First-principles data

Task: estimate the r2SCAN meta-GGA result for PbAs3 (C2/m).
Answer: volumetric mass density 6.89 g/cc, ΔE vs. competing phases 60 meV atom⁻¹, cohesion energy 2.84 eV atom⁻¹ and DOS at the Fermi level 0.14 per eV per atom

Task: estimate the the RPA on formation and cohesion (on r2SCAN's orbitals) result for C49 TiSi2 (Cmcm) (remark: from hcp Ti).
Answer: formation energy in the random phase approximation -0.47 eV atom⁻¹
As measured, TiSi2 (Fddd) has a formation enthalpy of -170 kJ/mol (give or take 0.029, by high-temperature calorimetry).

Task: estimate the r2SCAN+rVV10 result for ZnInAlSe4 (I-4).
Answer: compression modulus 42 GPa

Task: estimate the r2SCAN meta-GGA result for Y2CSe (R-3m).
Answer: r2SCAN BTE mean free path Λ50 at 50% thermal conductivity accumulation at 300 K 23.7 nm and four-phonon scattering fraction for heat-carrying modes at 300 K from the Boltzmann transport equation with r2SCAN 7.4 %